DFT results

* tetragonal ScMg2PO2 (space group I4/mmm), under 16 GPa: PBE density of states within about 0.2 eV of the Fermi level 0.018 states/eV per atom
* NiAs-type CrSe (space group P6_3/mmc), shear strain of +1.8% between the [1-100] and [0001] directions: PBE (remark: not the ground state) density of states within about 0.2 eV of the Fermi level 0.578 states/eV per atom, spin polarisation near the Fermi level 36.41 %, largest spin moment on one atom 3.557 μB, energy relative to the unstrained cell 0.634 meV/atom, shear stress 0.578 GPa [experimental value: unstrained CrSe (P63/mmc): ordered moment = 2.9 μB (powder, for Cr, in the basal plane, neutron diffraction)]
* Sn2ZrHfTe8, ultrathin sheet, biaxial strain ε∥ = +0.75%: r2SCAN density of states within about 0.2 eV of the Fermi level 0.240 states/eV per atom, energy relative to the unstrained cell 0.829 meV/atom, mean in-plane stress, positive in tension 0.430 N/m
* monoclinic Ti3ZrSi2Ge2 (space group Pm), under 16 GPa: LAK density of states within about 0.2 eV of the Fermi level 0.316 states/eV per atom
* orthorhombic ordered WGe0.5Si1.5 (space group Amm2): LDA (remark: doubtful) density of states within about 0.2 eV of the Fermi level 0.120 states/eV per atom
* tetragonal Pb2CGe (space group P-4m2): PBEsol+SOC density of states within about 0.2 eV of the Fermi level 0.288 states/eV per atom
* InBAsSb (space group Pmm2): PBEsol density of states within about 0.2 eV of the Fermi level 0.418 states/eV per atom, mean Fermi velocity 6.546 10⁵ m/s
* Pd (space group Fm-3m), at 1.5 GPa: r²SCAN+SOC density of states within about 0.2 eV of the Fermi level 2.001 states/eV per atom, mean Fermi velocity 2.905 10⁵ m/s
* hexagonal AlMg (space group P-6m2): SCAN (remark: doubtful: the k-mesh, or the interpolation on it, may be too coarse) density of states within about 0.2 eV of the Fermi level 0.449 states/eV per atom, mean Fermi velocity 11.41 10⁵ m/s
* trigonal WReS2Se2 (space group P3m1): PBE+D3(BJ) density of states within about 0.2 eV of the Fermi level 0.495 states/eV per atom
* tetragonal ZrNbO4 (space group P4/mmm): TPSS density of states within about 0.2 eV of the Fermi level 0.724 states/eV per atom
* rhombohedral FeBiO3 (space group R3m): PBE (remark: not the ground state) density of states within about 0.2 eV of the Fermi level 0.566 states/eV per atom, largest spin moment on one atom 3.131 μB [experimental value: FeBiO3 (perovskite, R3c): ordered moment = 3.7 μB (for Fe, neutron diffraction)]